Computed values

formula	space group	case	theory	remark	result	experimental value
Pb2CuGaO4	P21/c	temperature: 300	Boltzmann equation in the hybrid HSE06	-	average lattice thermal conductivity at 300 K from the Boltzmann transport equation (HSE06) 0.82 W/mK; lattice thermal conductivity along the least conductive direction at 300 K (BTE, HSE06) 0.53 W/mK; κ$_{ph}$ anisotropy ratio (max/min, 300 K, HSE06-BTE) 2.08; mean relative phonon linewidth at 300 K (HSE06) 4.5 %; fraction of the lattice thermal conductivity due to wave-like tunneling at 300 K with the HSE06 hybrid functional 32 %	-
Co$_3$HoO$_6$	C2/m, No. 12	temperature: 300	Boltzmann equation in the hybrid HSE06	-	average lattice thermal conductivity at 300 K from the Boltzmann transport equation (HSE06) 31.95 W/mK; HSE06 lattice thermal conductivity along the least conductive direction at 300 K 13.54 W/mK; lattice thermal conductivity anisotropy κ$_{max}$/κ$_{min}$ at 300 K (HSE06) 3.4; mean relative phonon linewidth at 300 K (HSE06) 0.6 %; κ$_C$/(κ$_P$ + κ$_C$) at 300 K (phonon BTE, HSE06) 0.82 %	-
cristobalite-like BO$_4$P	-	temperature: 300	Boltzmann equation in the hybrid HSE06	-	average lattice thermal conductivity at 300 K from the Boltzmann transport equation (HSE06) 49.59 W/mK; lattice thermal conductivity along the least conductive direction at 300 K (BTE, HSE06) 43.59 W/mK; κ$_{ph}$ anisotropy ratio (max/min, 300 K, HSE06-BTE) 1.21; mode-averaged relative phonon linewidth ⟨Γ/ω⟩ (HSE06 + BTE, 300 K) 0.70 %; κ$_C$/(κ$_P$ + κ$_C$) at 300 K (phonon BTE, HSE06) 0.00 %	-
Li2AuTaTe4	P-42m	temperature: 300	Boltzmann equation in the hybrid HSE06	-	average lattice thermal conductivity at 300 K from the Boltzmann transport equation (HSE06) 2.33 W/mK; lattice thermal conductivity along the least conductive direction at 300 K (BTE, HSE06) 1.48 W/mK; κ$_{ph}$ anisotropy ratio (max/min, 300 K, HSE06-BTE) 2.73; mean relative phonon linewidth at 300 K (HSE06) 3.1 %; κ$_C$/(κ$_P$ + κ$_C$) at 300 K (phonon BTE, HSE06) 1.78 %	-
O$_6$Rh$_2$W	P4$_2$/mnm, No. 136	temperature: 300	Boltzmann equation in the hybrid HSE06	-	average lattice thermal conductivity at 300 K from the Boltzmann transport equation (HSE06) 20.70 W/mK; lattice thermal conductivity along the least conductive direction at 300 K (BTE, HSE06) 16.48 W/mK; κ$_{ph}$ anisotropy ratio (max/min, 300 K, HSE06-BTE) 1.38; mode-averaged relative phonon linewidth ⟨Γ/ω⟩ (HSE06 + BTE, 300 K) 1.00 %; κ$_C$/(κ$_P$ + κ$_C$) at 300 K (phonon BTE, HSE06) 2.00 %	-
BeGeLa$_2$O$_6$	C2, No. 5	temperature: 300	Boltzmann equation in the hybrid HSE06	-	average lattice thermal conductivity at 300 K from the Boltzmann transport equation (HSE06) 12.00 W/mK; lattice thermal conductivity along the least conductive direction at 300 K (BTE, HSE06) 4.65 W/mK; κ$_{ph}$ anisotropy ratio (max/min, 300 K, HSE06-BTE) 3.42; mode-averaged relative phonon linewidth ⟨Γ/ω⟩ (HSE06 + BTE, 300 K) 1.43 %; κ$_C$/(κ$_P$ + κ$_C$) at 300 K (phonon BTE, HSE06) 2.56 %	-
B4 OZn	-	temperature: 300	Boltzmann equation in the hybrid HSE06	-	average lattice thermal conductivity at 300 K from the Boltzmann transport equation (HSE06) 56.71 W/mK; lattice thermal conductivity along the least conductive direction at 300 K (BTE, HSE06) 55.74 W/mK; κ$_{ph}$ anisotropy ratio (max/min, 300 K, HSE06-BTE) 1.05; mode-averaged relative phonon linewidth ⟨Γ/ω⟩ (HSE06 + BTE, 300 K) 0.90 %; κ$_C$/(κ$_P$ + κ$_C$) at 300 K (phonon BTE, HSE06) 0.16 %	thermal conductivity 0.54 W/(cm K) (wurtzite, approximate value)
Bi$_5$O$_{15}$V$_3$	P1, No. 1	temperature: 300	Boltzmann equation in the hybrid HSE06	-	average lattice thermal conductivity at 300 K from the Boltzmann transport equation (HSE06) 0.99 W/mK; lattice thermal conductivity along the least conductive direction at 300 K (BTE, HSE06) 0.80 W/mK; κ$_{ph}$ anisotropy ratio (max/min, 300 K, HSE06-BTE) 1.59; mean relative phonon linewidth at 300 K (HSE06) 5.1 %; fraction of the lattice thermal conductivity due to wave-like tunneling at 300 K with the HSE06 hybrid functional 45 %	-
Al$_3$BN$_4$	Pmn2$_1$, No. 31	temperature: 300, grain: 20	Boltzmann equation in the hybrid HSE06	-	average lattice thermal conductivity at 300 K from the Boltzmann transport equation (HSE06) 117.10 W/mK; lattice thermal conductivity along the least conductive direction at 300 K (BTE, HSE06) 109.92 W/mK; κ$_{ph}$ anisotropy ratio (max/min, 300 K, HSE06-BTE) 1.14; mode-averaged relative phonon linewidth ⟨Γ/ω⟩ (HSE06 + BTE, 300 K) 0.20 %; κ$_C$/(κ$_P$ + κ$_C$) at 300 K (phonon BTE, HSE06) 0.00 %; average lattice thermal conductivity at 300 K for a grain size of 20 nm (HSE06) 17.5 W/mK	-
θ-Al$_2$O$_3$	C2/m, No. 12	temperature: 300, grain: 20	Boltzmann equation in the hybrid HSE06	-	average lattice thermal conductivity at 300 K from the Boltzmann transport equation (HSE06) 36.61 W/mK; lattice thermal conductivity along the least conductive direction at 300 K (BTE, HSE06) 27.32 W/mK; κ$_{ph}$ anisotropy ratio (max/min, 300 K, HSE06-BTE) 1.75; mode-averaged relative phonon linewidth ⟨Γ/ω⟩ (HSE06 + BTE, 300 K) 0.74 %; κ$_C$/(κ$_P$ + κ$_C$) at 300 K (phonon BTE, HSE06) 1.22 %; average lattice thermal conductivity at 300 K for a grain size of 20 nm (HSE06) 12.7 W/mK	Al2O3 (R-3c): thermal conductivity 30 W/(m K) (300 K)
LiCoSiO4	P4122	temperature: 300	Boltzmann equation in the hybrid HSE06	-	average lattice thermal conductivity at 300 K from the Boltzmann transport equation (HSE06) 46.77 W/mK; HSE06 lattice thermal conductivity along the least conductive direction at 300 K 46.5 W/mK; κ$_{ph}$ anisotropy ratio (max/min, 300 K, HSE06-BTE) 1.01; mode-averaged relative phonon linewidth ⟨Γ/ω⟩ (HSE06 + BTE, 300 K) 0.35 %; κ$_C$/(κ$_P$ + κ$_C$) at 300 K (phonon BTE, HSE06) 1.09 %	-
HfB2O5	P21/c	temperature: 300	Boltzmann equation in the hybrid HSE06	-	average lattice thermal conductivity at 300 K from the Boltzmann transport equation (HSE06) 13.03 W/mK; HSE06 lattice thermal conductivity along the least conductive direction at 300 K 11.6 W/mK; κ$_{ph}$ anisotropy ratio (max/min, 300 K, HSE06-BTE) 1.35; mode-averaged relative phonon linewidth ⟨Γ/ω⟩ (HSE06 + BTE, 300 K) 0.86 %; κ$_C$/(κ$_P$ + κ$_C$) at 300 K (phonon BTE, HSE06) 3.57 %	-
MnCN2	R-3m	temperature: 300	Boltzmann equation in the hybrid HSE06	without scattering by spins	average lattice thermal conductivity at 300 K from the Boltzmann transport equation (HSE06) 7.92 W/mK; lattice thermal conductivity along the least conductive direction at 300 K (BTE, HSE06) 6.96 W/mK; κ$_{ph}$ anisotropy ratio (max/min, 300 K, HSE06-BTE) 1.42	-
MgPtTeO6	P42nm	temperature: 300	Boltzmann equation in the hybrid HSE06	-	average lattice thermal conductivity at 300 K from the Boltzmann transport equation (HSE06) 34.73 W/mK; lattice thermal conductivity along the least conductive direction at 300 K (BTE, HSE06) 30.94 W/mK; κ$_{ph}$ anisotropy ratio (max/min, 300 K, HSE06-BTE) 1.37; mode-averaged relative phonon linewidth ⟨Γ/ω⟩ (HSE06 + BTE, 300 K) 0.61 %; κ$_C$/(κ$_P$ + κ$_C$) at 300 K (phonon BTE, HSE06) 0.76 %	-
AlF$_6$Mo	R$\bar{3}$, No. 148	temperature: 300	Boltzmann equation in the hybrid HSE06	without scattering by spins	average lattice thermal conductivity at 300 K from the Boltzmann transport equation (HSE06) 6.67 W/mK; lattice thermal conductivity along the least conductive direction at 300 K (BTE, HSE06) 5.89 W/mK; κ$_{ph}$ anisotropy ratio (max/min, 300 K, HSE06-BTE) 1.40	-
AgLi$_5$Ta$_2$Te$_8$	I$\bar{4}$m2, No. 119	temperature: 300	Boltzmann equation in the hybrid HSE06	-	average lattice thermal conductivity at 300 K from the Boltzmann transport equation (HSE06) 1.07 W/mK; lattice thermal conductivity along the least conductive direction at 300 K (BTE, HSE06) 1.03 W/mK; κ$_{ph}$ anisotropy ratio (max/min, 300 K, HSE06-BTE) 1.14; mean relative phonon linewidth at 300 K (HSE06) 3.8 %; κ$_C$/(κ$_P$ + κ$_C$) at 300 K (phonon BTE, HSE06) 6.17 %	-
Na$_4$NiO$_4$Pt	Pmmm, No. 47	temperature: 300	Boltzmann equation in the hybrid HSE06	-	average lattice thermal conductivity at 300 K from the Boltzmann transport equation (HSE06) 15.92 W/mK; HSE06 lattice thermal conductivity along the least conductive direction at 300 K 3.93 W/mK; lattice thermal conductivity anisotropy κ$_{max}$/κ$_{min}$ at 300 K (HSE06) 9.2; mean relative phonon linewidth at 300 K (HSE06) 1.6 %; κ$_C$/(κ$_P$ + κ$_C$) at 300 K (phonon BTE, HSE06) 1.92 %	-
AlBaGaLi$_2$N$_2$O$_2$	P2/m, No. 10	temperature: 300	Boltzmann equation in the hybrid HSE06	-	average lattice thermal conductivity at 300 K from the Boltzmann transport equation (HSE06) 5.44 W/mK; lattice thermal conductivity along the least conductive direction at 300 K (BTE, HSE06) 3.17 W/mK; κ$_{ph}$ anisotropy ratio (max/min, 300 K, HSE06-BTE) 3.08; mode-averaged relative phonon linewidth ⟨Γ/ω⟩ (HSE06 + BTE, 300 K) 1.70 %; κ$_C$/(κ$_P$ + κ$_C$) at 300 K (phonon BTE, HSE06) 6.00 %	-
NiO$_3$Ra	P6$_3$/mmc, No. 194	temperature: 300	Boltzmann equation in the hybrid HSE06	-	average lattice thermal conductivity at 300 K from the Boltzmann transport equation (HSE06) 19.98 W/mK; lattice thermal conductivity along the least conductive direction at 300 K (BTE, HSE06) 1.78 W/mK; κ$_{ph}$ anisotropy ratio (max/min, 300 K, HSE06-BTE) 31.64; mode-averaged relative phonon linewidth ⟨Γ/ω⟩ (HSE06 + BTE, 300 K) 1.74 %; κ$_C$/(κ$_P$ + κ$_C$) at 300 K (phonon BTE, HSE06) 1.19 %	-
AlF$_6$Fe	R$\bar{3}$, No. 148	temperature: 300	Boltzmann equation in the hybrid HSE06	without scattering by spins	average lattice thermal conductivity at 300 K from the Boltzmann transport equation (HSE06) 6.74 W/mK; lattice thermal conductivity along the least conductive direction at 300 K (BTE, HSE06) 6.30 W/mK; κ$_{ph}$ anisotropy ratio (max/min, 300 K, HSE06-BTE) 1.21	-
Ba$_4$Ga$_6$O$_{12}$Te	I$\bar{4}$3m, No. 217	temperature: 300	Boltzmann equation in the hybrid HSE06	-	average lattice thermal conductivity at 300 K from the Boltzmann transport equation (HSE06) 1.52 W/mK; lattice thermal conductivity along the least conductive direction at 300 K (BTE, HSE06) 1.52 W/mK; κ$_{ph}$ anisotropy ratio (max/min, 300 K, HSE06-BTE) 1.00; mean relative phonon linewidth at 300 K (HSE06) 3.9 %; κ$_C$/(κ$_P$ + κ$_C$) at 300 K (phonon BTE, HSE06) 21.86 %	-
B$_2$O$_6$VY	R$\bar{3}$, No. 148	temperature: 300	Boltzmann equation in the hybrid HSE06	without scattering by spins	average lattice thermal conductivity at 300 K from the Boltzmann transport equation (HSE06) 10.38 W/mK; lattice thermal conductivity along the least conductive direction at 300 K (BTE, HSE06) 9.47 W/mK; κ$_{ph}$ anisotropy ratio (max/min, 300 K, HSE06-BTE) 1.14	-
Cd$_2$LaP$_3$Zn	Cmcm, No. 63	temperature: 300	Boltzmann equation in the hybrid HSE06	-	average lattice thermal conductivity at 300 K from the Boltzmann transport equation (HSE06) 5.22 W/mK; lattice thermal conductivity along the least conductive direction at 300 K (BTE, HSE06) 1.56 W/mK; κ$_{ph}$ anisotropy ratio (max/min, 300 K, HSE06-BTE) 4.50; mode-averaged relative phonon linewidth ⟨Γ/ω⟩ (HSE06 + BTE, 300 K) 2.34 %; κ$_C$/(κ$_P$ + κ$_C$) at 300 K (phonon BTE, HSE06) 2.26 %	-
BaGa$_2$O$_6$Sn	C2/m, No. 12	temperature: 300	Boltzmann equation in the hybrid HSE06	-	average lattice thermal conductivity at 300 K from the Boltzmann transport equation (HSE06) 5.92 W/mK; HSE06 lattice thermal conductivity along the least conductive direction at 300 K 4.07 W/mK; lattice thermal conductivity anisotropy κ$_{max}$/κ$_{min}$ at 300 K (HSE06) 1.9; mean relative phonon linewidth at 300 K (HSE06) 2.4 %; κ$_C$/(κ$_P$ + κ$_C$) at 300 K (phonon BTE, HSE06) 5.12 %	-